Computed values

orthorhombic BaSi2 (Pnma) | Slack's formula on r2SCAN's elastic constants | lattice thermal conductivity at 300 K by Slack's formula: 1.89 W/(m K); vs expt.: thermal conductivity 1.38 W/(m K) (polycrystal, 295 K)
TbHg2 (P6/mmm) | r2SCAN+D4 | volume: 23.5 Å³ per atom
beta-MoB (Cmcm), (111) surface | r2SCAN | work function: 4.74 eV
La6Ge3N2 (I4/mmm) | Boltzmann equation in r2SCAN (remark: without scattering by electrons; metallic, and in good metals electrons carry most of the heat; the lattice part leaves out scattering by electrons, so may be too high) | ratio of the lattice thermal conductivity in r2SCAN at 300 K in the best direction to that in the worst: 1.55 | lattice thermal conductivity in r2SCAN at 300 K in the worst direction: 1.15 W/(m K) | mean lattice thermal conductivity at 300 K by the Boltzmann equation in r2SCAN: 1.57 W/(m K)
CuZn2GaTe4 (I-42m) | DD-r2SCANH with spin-orbit coupling | calculated band gap: 1.51 eV
AgAlTeS (Cc) | HSE06 | calculated least direct gap: 2.43 eV
Fe5Ni4 (I4/mmm) | r2SCAN, for the best-conducting or the mean polarisation | energy of the lowest plasmon for the best-conducting or the mean polarisation: 12.00 eV
MgZn3Se4 (P-43m) | r2SCAN | bulk modulus: 61 GPa
GaCrO3 (C2/m) | HSEsol | calculated band gap: 4.44 eV
Hf2Au (I4/mmm), start: r²SCAN | G₀W₀@r2SCAN | quasiparticle weight Z at the Fermi level by G0W0 from r2SCAN: 0.72 | narrowing of the bands at the Fermi level by G0W0 from r2SCAN: 0.00 % | occupied bandwidth by G0W0 from r2SCAN: 8.84 eV
TiO2(B) (C2/m) | r2SCANh | magnetic moment: 0.00 μB per atom
Pb2OF2 (P42/nmc) | r2SCAN | volume: 19.2 Å³ per atom; vs expt.: volume 19.02 Å³/atom (diffraction)
LaMn4Al8 (I4/mmm) | r2SCAN+DMFT at 600 K with a fixed double counting | resistivity's change with a tenth of the assumed scattering rate: 11 % | paramagnet's electronic thermal conductivity at 600 K by DMFT: 10.6 W/(m K)
orthorhombic MgGeN2 (Pna21) | derived from AMSET without the carriers' screening of phonons (r2SCAN's bands fitted to HSE06's, with spin-orbit coupling), and from the phonons' Boltzmann equation (r2SCAN) | peak figure of merit with holes at 900 K for the lattice scaled from 300 K: 0.0168
HfOsSi (Ima2) | r2SCAN | volume: 15.6 Å³ per atom
Sc3TiPd4 (P4/mmm) | r2SCAN | volume: 17.4 Å³ per atom
double perovskite NiMnSc2O6 | r2SCAN, with HSE06's ε∞ | static dielectric constant: 20.8
ZrTa2N (P4/nmm) | r2SCAN | formation energy: -0.95 eV per atom
Sc3SeS2 (Immm) | r2SCAN | shear modulus: 54 GPa | Young's modulus: 138 GPa
Ca2NH (Fd-3m), (100) face | r2SCAN | ionization energy: 3.10 eV
Ca3MgSe4 (Cmmm) | r2SCAN+rVV10 | formation energy: -2.09 eV per atom
Na4TeO5 (P-1) | r2SCAN | magnetic moment: 0.00 μB per atom
YAlGeO5 (Pbam), (201) surface | r2SCAN | surface energy: 1.34 J/m²
Al2SbP (I-42d) | r2SCAN's bands fitted to HSE06's (with spin-orbit coupling) | band gap of the bands used, in HSE06 with spin-orbit coupling: 1.69 eV